Simulation summary

When CN2Ti3 (10-10) (P-3m1, trigonal) (d_slab = 7.8 Å) is calculated with DFT (PBEsol), the mean density of states in a window of roughly ±0.2 eV centred on E_F is 0.403 states/eV per atom.
We ran PET-OMAD-S (machine-learned potential) on GeS4Sc2 (I-4m2, tetragonal) and found that its ΔE_f is -1.42 eV atom⁻¹.
We ran DFT (PBEsol) on CGeSi2 (100) (P-4m2, tetragonal) (d_slab = 12.2 Å) and found that its surface energy is 0.62 J m-2.
Experiment gives Al0.5In0.5P (alloy, F-43m) a smallest direct gap of 2.69 eV (film, 5 K). When CuPt-ordered AlInP2 is calculated with LAK, the theoretical min. direct gap is 2.483 eV.
When In5GaAl4P4As6 (Pm) is calculated with DFT (PBEsol), the volume per atom is 24.3 Å^3/atom.
We ran PBEsol+D3(BJ) on Pb substituting for Al in InGa2AlO6 (R3) (1 in 4) and found that its total spin magnetic moment of the cell is 0.926 μ_B and its maximum site-projected spin moment is 0.206 μ_B.
We ran RPBE+D3(BJ) on Al3In2P5 (100) (Imm2, orthorhombic) (d_slab = 8.0 Å) and found that its conduction band minimum below the vacuum level is 4.06 eV.
Experimentally, AlB2Mn2 (Cmmm) has a volume of 9.35 Å³/atom (diffraction). When AlB2Mn2 MAB phase is calculated with DFT (PBEsol), the volume per atom is 8.9 Å^3/atom.